Simulation summary

formula & space group & system & theory & volume per atom [Å3/atom] & lab value \\
\hline
MnCo3Pt2Ni2 & P-4m2 & - & PET-OMat-S (machine-learned potential) & 12.4 & - \\
lead mercury telluride PbHgTe2 & No. 12 & (010)-plane biaxial strain: -2.4% & PBEsol & 29.6 & - \\
V9Nb2 intermetallic & No. 12 & - & r2SCAN & 14.2 & - \\
Ge6SSe4Te & No. 156 & - & rSCAN & 23.8 & - \\
Al6P2AsSb3 & No. 156 & - & r2SCAN & 25.2 & - \\
BaPdAuGa & R3m & - & optPBE-vdW & 25.3 & - \\
ordered NbGa0.75Al0.25 & No. 25 & - & PBEsol & 16.2 & - \\
TaNbPdTe6 & Cm & - & r2SCAN+rVV10 & 27.4 & - \\
C14H8Se2 & No. 14 & - & r2SCAN+D3(BJ) & 11.5 & volume 12.07 Å³/atom (298 K, diffraction) \\
ZnCaSeTe & No. 160 & - & PBEsol0 & 30.7 & - \\
indium gallium sulfide InGaS3 & No. 36 & under uniaxial strain of -1% in the [001] direction & PET-OMAD-S+D3(BJ) (machine-learned potential) & 20.9 & - \\
ordered Cd0.125Zn0.875Se & No. 156 & - & BLYP & 26.1 & - \\